Within r²SCAN, ThCd<sub>2</sub> (space group P6/mmm) is found to have a length of lattice vector a of 5.066 Å, a c-axis lattice parameter of 3.437 Å, a density of 9.931 g/cc, an average nearest-neighbor distance ⟨d<sub>NN</sub>⟩ of 3.081 Å and a closest atom–atom distance of 2.925 Å. In experiments on ThCd2 (P6/mmm), a = 5.005, c = 3.514 Å (AlB2 type). The point defect Au<sub>Pd</sub> in Cs<sub>2</sub>PdF<sub>6</sub> (space group Fm-3m) (1 in 4) was studied in GGA-PBEsol, where its length of lattice vector a equals 8.978 Å, its mean dopant–neighbour distance over the 6 closest atoms equals 2.036 Å and its atomic volume change ΔΩ/Ω<sub>0</sub> equals 0.845 %. Within GGA-PBE, the point defect Te<sub>P</sub> in tantalum monophosphide (TaP) (space group P-6m2) (under -1.2% of biaxial strain in the (0001) plane, 25% Te) is found to have a length of lattice vector a of 3.281 Å, a c-axis lattice parameter of 3.538 Å, a mean dopant–neighbour distance over the 6 closest atoms of 2.669 Å and an atomic volume change ΔΩ/Ω<sub>0</sub> of 5.003 %. CuSbS2 (space group Pnma) was studied in GGA-PBEsol, where its length of lattice vector a equals 6.010 Å, its b-axis length equals 3.765 Å, its c-axis lattice parameter equals 14.14 Å, its density equals 5.178 g/cc, its average nearest-neighbor distance ⟨d<sub>NN</sub>⟩ equals 2.321 Å and its closest atom–atom distance equals 2.258 Å. Measurements on CuSbS2 (Pnma) find a = 6.016, b = 3.797, c = 14.499 Å (diffraction, on the paper's own axes) and a density of 4.959 g/cm³ (chalcostibite, natural mineral, specific gravity). Within GGA-PBEsol, the point defect C<sub>N</sub> (next to 1 Ge and 3 Zn) in zinc germanium dinitride (ZnGeN<sub>2</sub>) (space group R3m) (under -0.8% of biaxial strain in the (0001) plane (on the ordered crystal's own axes), 1 in 14) is found to have a length of lattice vector a of 3.158 Å, a c-axis lattice parameter of 15.89 Å, a mean dopant–neighbour distance over the 4 closest atoms of 1.914 Å and an atomic volume change ΔΩ/Ω<sub>0</sub> of 0.519 %. Within GGA-PBEsol, RuCoSi<sub>2</sub> (space group P2<sub>1</sub>) is found to have a length of lattice vector a of 4.560 Å, a b-axis length of 4.561 Å, a c-axis lattice parameter of 4.567 Å, a density of 7.559 g/cc, an average nearest-neighbor distance ⟨d<sub>NN</sub>⟩ of 2.322 Å and a β angle of the conventional unit cell of 90.23 degrees. ordered InP<sub>0.5</sub>As<sub>0.5</sub> (space group I-42d) was studied in GGA-PBEsol, where its length of lattice vector a equals 5.984 Å and its c-axis lattice parameter equals 11.96 Å. MoCuAl<sub>4</sub> (space group I4/mmm) was studied in GGA-PBEsol, where its length of lattice vector a equals 6.154 Å, its c-axis lattice parameter equals 5.498 Å, its density equals 4.266 g/cc, its average nearest-neighbor distance ⟨d<sub>NN</sub>⟩ equals 2.573 Å and its average distance between Cu and its 10 nearest neighbours equals 2.609 Å. Within GGA-PBE, HfWO5 (space group Pm) is found to have a length of lattice vector a of 3.911 Å, a b-axis length of 3.812 Å, a c-axis lattice parameter of 6.642 Å, a density of 7.513 g/cc, an average nearest-neighbor distance ⟨d<sub>NN</sub>⟩ of 1.899 Å and an average distance between Hf and its 5 nearest neighbours of 2.060 Å. Within GGA-PBE, ordered YTa<sub>0.5</sub>Nb<sub>0.5</sub>O<sub>4</sub> (space group C2) is found to have a length of lattice vector a of 7.069 Å, a b-axis length of 11.08 Å and a c-axis lattice parameter of 5.106 Å. ScSn2 (space group I41/amd) was studied in GGA-PBE, where its length of lattice vector a equals 4.279 Å and its c-axis lattice parameter equals 31.20 Å. Experimentally, it has a = 4.233, c = 31.039 Å (293 K). N substituting for C in Si2CO6 (space group C2) (1 in 6) was studied in GGA-PBEsol, where its length of lattice vector a equals 7.670 Å, its b-axis length equals 4.854 Å, its c-axis lattice parameter equals 5.054 Å, its mean dopant–neighbour distance over the 4 closest atoms equals 1.546 Å and its atomic volume change ΔΩ/Ω<sub>0</sub> equals 1.262 %. Within GGA-PBE, the point defect Ag_Cd (site 2 of 2) in Cd2SeSO8 (space group Pm) (1 of 4 replaced) is found to have a length of lattice vector a of 4.957 Å, a b-axis length of 6.694 Å, a c-axis lattice parameter of 4.984 Å, a mean dopant–neighbour distance over the 6 closest atoms of 2.401 Å and an atomic volume change ΔΩ/Ω<sub>0</sub> of -0.290 %. Within GGA-PBEsol, Ge substituting for Sb in KNa4CuSb2 (space group R-3m) (1 in 8) is found to have a length of lattice vector a of 5.313 Å, a c-axis lattice parameter of 27.10 Å, a ⟨d<sub>NN</sub>⟩ at the dopant site of 2.283 Å and an atomic volume change ΔΩ/Ω<sub>0</sub> of -1.065 %. ordered CuIn<sub>0.5</sub>Al<sub>1.5</sub> (space group Fmm2) was studied in GGA-PBE, where its length of lattice vector a equals 5.038 Å, its b-axis length equals 8.874 Å, its c-axis lattice parameter equals 8.752 Å, its density equals 5.481 g/cc, its average nearest-neighbor distance ⟨d<sub>NN</sub>⟩ equals 2.599 Å and its closest atom–atom distance equals 2.519 Å. Within r²SCAN, the point defect Ge<sub>Ga</sub> (site 4 of 6) in ordered GaP<sub>0.5</sub>As<sub>0.5</sub> (space group P3m1) (1 in 18) is found to have a length of lattice vector a of 3.948 Å, a c-axis lattice parameter of 19.21 Å, a mean dopant–neighbour distance over the 4 closest atoms of 2.426 Å and an atomic volume change ΔΩ/Ω<sub>0</sub> of 0.640 %. Within GGA-PBEsol, Tl<sub>3</sub>NbS<sub>2</sub>Se<sub>2</sub> (space group Fmm2) (under -2.4% of biaxial strain in the (001) plane (on the ordered crystal's own axes)) is found to have a length of lattice vector a of 10.21 Å, a b-axis length of 10.97 Å and a c-axis lattice parameter of 7.845 Å. Within GGA-PBE, delafossite PdCoO<sub>2</sub> (space group R-3m) is found to have a length of lattice vector a of 2.861 Å and a c-axis lattice parameter of 17.85 Å. Experimentally, PdCoO2 (R-3m) has a = 2.83, c = 17.743 Å (delafossite). CaReH9 (space group P63/mmc) was studied in GGA-PBE, where its length of lattice vector a equals 4.893 Å, its c-axis lattice parameter equals 8.873 Å, its density equals 4.250 g/cc, its average nearest-neighbor distance ⟨d<sub>NN</sub>⟩ equals 1.768 Å and its average distance between Ca and its 18 nearest neighbours equals 2.603 Å. CsCl-type NiMn was studied in GGA-PBEsol, where its length of lattice vector a equals 2.868 Å, its density equals 7.998 g/cc, its average nearest-neighbor distance ⟨d<sub>NN</sub>⟩ equals 2.484 Å and its closest atom–atom distance equals 2.484 Å. As measured, it has a = 2.97 Å (β, cubic, powder, precipitate isolated from aged Fe-Ni-Mn martensite, X-ray diffraction). Within GGA-PBEsol, Si substituting for Sb in Al2AsSb (space group R3m) (12.5% Si) is found to have a length of lattice vector a of 4.147 Å, a c-axis lattice parameter of 20.61 Å, a mean dopant–neighbour distance over the 4 closest atoms of 2.428 Å and an atomic volume change ΔΩ/Ω<sub>0</sub> of -1.754 %. As substituting for Si (site 1 of 5) in Pt8GeSi7 (space group Pm) (7.14% As) was studied in GGA-PBEsol, where its length of lattice vector a equals 5.608 Å, its b-axis length equals 7.295 Å, its c-axis lattice parameter equals 5.945 Å, its mean dopant–neighbour distance over the 8 closest atoms equals 2.689 Å and its atomic volume change ΔΩ/Ω<sub>0</sub> equals 0.977 %. The point defect As<sub>Ge</sub> in B20 rhodium monogermanide (space group P2<sub>1</sub>3) (1 in 16) was studied in r²SCAN, where its length of lattice vector a equals 4.927 Å, its mean dopant–neighbour distance over the 13 closest atoms equals 2.872 Å and its atomic volume change ΔΩ/Ω<sub>0</sub> equals 1.382 %. Within GGA-PBE, Zr<sub>2</sub>Al (space group I4/mcm) is found to have a length of lattice vector a of 6.853 Å and a c-axis lattice parameter of 5.378 Å. In the lab, Zr2Al (I4/mcm) shows a = 6.854, c = 5.501 Å (powder, X-ray diffraction). The point defect Mn<sub>V</sub> in Ti<sub>3</sub>V<sub>2</sub>Si<sub>3</sub> (space group P6<sub>3</sub>/mcm) (1 in 8) was studied in LDA, where its length of lattice vector a equals 7.202 Å, its c-axis lattice parameter equals 4.832 Å, its mean dopant–neighbour distance over the 8 closest atoms equals 2.451 Å and its atomic volume change ΔΩ/Ω<sub>0</sub> equals -0.982 %. Au substituting for Pd in PdSe2 (space group Pa-3) (1 in 8) was studied in GGA-PBEsol, where its length of lattice vector a equals 6.187 Å, its mean dopant–neighbour distance over the 6 closest atoms equals 2.680 Å and its atomic volume change ΔΩ/Ω<sub>0</sub> equals 1.700 %. Within GGA-PBEsol, HfGeO4 (space group I41/a) is found to have a length of lattice vector a of 4.843 Å and a c-axis lattice parameter of 10.44 Å. Measurements on it find a = 4.862 Å (scheelite, X-ray diffraction). Within GGA-PBE, a (111)-oriented film of Ni<sub>3</sub>Fe (about 8 Å thick) is found to have a length of lattice vector a of 5.008 Å, an average nearest-neighbor distance ⟨d<sub>NN</sub>⟩ of 2.451 Å and a thickness t measured between outermost atomic centres of 6.077 Å. The point defect P<sub>Se</sub> (site 1 of 2) in ordered WS<sub>0.5</sub>SeTe<sub>0.5</sub> (space group P3m1) (1 in 8) was studied in r²SCAN+D3(BJ), where its length of lattice vector a equals 3.325 Å, its c-axis lattice parameter equals 12.98 Å, its mean dopant–neighbour distance over the 3 closest atoms equals 2.406 Å and its atomic volume change ΔΩ/Ω<sub>0</sub> equals -1.099 %. Within GGA-PBE, the point defect Sn<sub>Al</sub> in ordered In<sub>0.5</sub>Al<sub>0.5</sub>Sb (space group P3m1) (under -1.2% of biaxial strain in the (0001) plane, 1 in 9) is found to have a length of lattice vector a of 4.477 Å, a c-axis lattice parameter of 7.572 Å, a mean dopant–neighbour distance over the 4 closest atoms of 2.903 Å and an atomic volume change ΔΩ/Ω<sub>0</sub> of 0.926 %. Within GGA-PBEsol, the point defect As<sub>S</sub> in ordered ZnS<sub>0.5</sub>Se<sub>0.5</sub> (space group R3m) (1 in 7) is found to have a length of lattice vector a of 3.910 Å, a c-axis lattice parameter of 19.03 Å, a mean dopant–neighbour distance over the 4 closest atoms of 2.397 Å and an atomic volume change ΔΩ/Ω<sub>0</sub> of 1.033 %. Within r²SCAN, ThIrGa (space group P31m) is found to have a length of lattice vector a of 7.224 Å and a c-axis lattice parameter of 4.091 Å.